{"formula": "Cd3Mg2Se5", "sg": "I-4m2, tetragonal", "xc": "r2SCAN+rVV10", "calculated band gap [eV]": 1.78}
{"formula": "GaNiZnO4", "sg": "C2/c, monoclinic", "xc": "r2SCAN+U", "calculated band gap [eV]": 0.41}
{"formula": "K2ZrF6", "sg": "C2/c", "xc": "r2SCAN meta-GGA", "calculated band gap [eV]": 6.41}
{"formula": "MnLiF4", "sg": "P21/c, monoclinic", "xc": "r2SCAN+U", "calculated band gap [eV]": 1.97}
{"formula": "Cu2CsI3", "sg": "Cmcm, orthorhombic", "xc": "r2SCAN+rVV10", "calculated band gap [eV]": 2.35}
{"formula": "CuCa5O6", "sg": "C2/m, monoclinic", "xc": "r2SCAN meta-GGA", "calculated band gap [eV]": 0.90}
{"formula": "Rh3Y2Si5", "sg": "C2/c, monoclinic", "xc": "r2SCAN meta-GGA", "calculated band gap [eV]": 0.00, "measured": "Rh3Y2Si5 (Ibam): band gap 0 eV (a metal, no gap)"}
{"formula": "Bi3O3S", "sg": "R-3", "xc": "r2SCAN meta-GGA", "calculated band gap [eV]": 0.00}
{"formula": "tellurium dioxide", "sg": "Pmc21, orthorhombic", "xc": "r2SCAN+rVV10", "calculated band gap [eV]": 3.50, "measured": "TeO2 (P41212): optical gap 3.69 eV (from a Tauc plot for an indirect gap, at room temperature, by diffuse reflectance, on a powder)"}
{"formula": "monoclinic Cu2SiS3", "sg": "Cc", "xc": "r2SCAN meta-GGA", "calculated band gap [eV]": 0.98, "measured": "band gap 2.56 eV (powder)"}
{"formula": "Ag3PF8", "sg": "C222, orthorhombic", "xc": "r2SCAN+rVV10", "calculated band gap [eV]": 1.80}
{"formula": "Sr3Ca5Te8", "sg": "R-3m", "xc": "r2SCAN+rVV10", "calculated band gap [eV]": 1.94}